B2 cobalt aluminide (Pm-3m, cubic), +2.25% uniaxial deformation along [001] / DFT (r2SCAN) / density of states N(E) averaged over approximately E_F ± 0.2 eV: 0.380 states/eV per atom
tetragonal ZrCd2 (I4/mmm, tetragonal) / DFT (PBEsol) / enthalpy of formation: -0.16 eV atom⁻¹
trigonal cobalt(II) iodide (P-3m1, trigonal), at 0.5 GPa / rev-vdW-DF2 / density of states N(E) averaged over approximately E_F ± 0.2 eV: 0.807 states/eV per atom / Fermi-surface average of v_F: 2.539 10⁵ m/s / spin polarisation near the Fermi level: 97.31 % / maximum spin magnetic moment on a single atom: 0.908 μ_B
CsKMnF4 (I4mm) / CHGNet 0.3.0+D3(BJ) (machine-learned potential) / B_0: 37 GPa
ScInN2 (R-3m) / DFT (PBE) (remark: without LO-TO splitting) / highest-frequency Γ mode without LO–TO splitting: 564 cm⁻¹
MoCr3 (Cmmm) / DFT (r2SCAN) / density of states N(E) averaged over approximately E_F ± 0.2 eV: 0.645 states/eV per atom / Fermi-surface average of v_F: 5.307 10⁵ m/s
hexagonal WRh (P-6m2, hexagonal) / DFT (PBEsol) / density of states N(E) averaged over approximately E_F ± 0.2 eV: 0.834 states/eV per atom / Fermi-surface average of v_F: 4.935 10⁵ m/s / G_H: 118.5 GPa / E_VRH: 315.5 GPa / elastic constant C11: 441.5 GPa / elastic constant C12: 284.5 GPa
monoclinic ZrWMo2N4 (P2/m, monoclinic), at 4.5 GPa / DFT (r2SCAN) / density of states N(E) averaged over approximately E_F ± 0.2 eV: 0.441 states/eV per atom
monoclinic Ga3Al4PAs6 (Cm, monoclinic) / AM05 / conduction-band effective mass: 0.08 mₑ
SnCdSe2 (R-3m), on the lattice of SnZnSe2 / DFT (PBEsol) / density of states N(E) averaged over approximately E_F ± 0.2 eV: 0.171 states/eV per atom / Fermi-surface average of v_F: 5.741 10⁵ m/s
B33 ZrNi, -2.4% isotropic strain within the (001) plane / EAM (force field) (remark: doubtful: it relaxed to a cell whose proportions differ from the given one's by over 8%) / volume per atom: 15.5 Å^3/atom; vs expt.: unstrained ZrNi (Cmcm): volume = 16.65 Å³/atom (diffraction)
trigonal As2GaN3 (P3m1, trigonal) / DFT (LDA) / density of states N(E) averaged over approximately E_F ± 0.4 eV: 0.146 states/eV per atom
Bi2O2Te (I4/mmm) / DFT (PBEsol) / elastic constant C33: 103.6 GPa / elastic constant C44: 32.70 GPa / Hill-averaged Poisson ratio: 0.295 / longitudinal wave velocity of the polycrystalline aggregate: 3.697 km/s / polycrystalline transverse sound velocity: 1.993 km/s / Debye temperature derived from elastic moduli: 244.6 K
monoclinic HfTiGeSi3 (C2, monoclinic) / PW91 / density of states N(E) averaged over approximately E_F ± 0.2 eV: 0.352 states/eV per atom
orthorhombic CoCuSi2 (Pmn2_1, orthorhombic) / DFT (PBE) / density of states N(E) averaged over approximately E_F ± 0.2 eV: 0.389 states/eV per atom
gamma-Si3N4 (Fd-3m), at 6 GPa / DFT (PBEsol) (remark: without LO-TO splitting) / highest-frequency Γ mode without LO–TO splitting: 979 cm⁻¹; vs expt.: Si3N4 (P63/m) at ambient pressure: highest zone-centre phonon = 1047 cm⁻¹ (Raman)
hexagonal ZrSiC2 (P6_3mc, hexagonal) / GLLB-SC / calculated minimum direct energy gap: 1.852 eV
rhombohedral CaCo4O8 (R-3m, rhombohedral), +2% [0001] uniaxial strain, lateral dimensions fixed / DFT (PBE) (remark: doubtful: the average over energy may be far from the value at the Fermi level itself, and can even change the other way) / spin polarisation near the Fermi level: -62.50 %
trigonal TaZrCN (P3m1, trigonal), -2.4% uniaxial deformation along [1-100] / LDA+SOC / density of states N(E) averaged over approximately E_F ± 0.2 eV: 0.676 states/eV per atom / Fermi-surface average of v_F: 3.076 10⁵ m/s
tetragonal zirconium disulfide (P4_2/nmc, tetragonal) / HSE06@PBE / calculated bandgap energy: 1.74 eV; vs expt.: ZrS2 (P-3m1): band gap = 1.82 eV
tetragonal GdPt2Si2 (I4/mmm, tetragonal) / r2SCAN+D3(BJ)-ATM (remark: doubtful: it includes the strain energy of another functional's geometry) / enthalpy of formation: -1.09 eV atom⁻¹
CsEuGa4H4 (P2/m) / PET-OMat-S (machine-learned potential) / lowest zone-center optical phonon frequency (negative if imaginary): 25.51 cm⁻¹
rhombohedral GeSe (R3m) / DFT (PBE) / G_H: 24.69 GPa / E_VRH: 60.32 GPa / elastic constant C11: 97.83 GPa / elastic constant C12: 24.26 GPa / elastic constant C13: 21.49 GPa
simple cubic tin / AM05+SOC / density of states N(E) averaged over approximately E_F ± 0.2 eV: 0.528 states/eV per atom / Fermi-surface average of v_F: 13.41 10⁵ m/s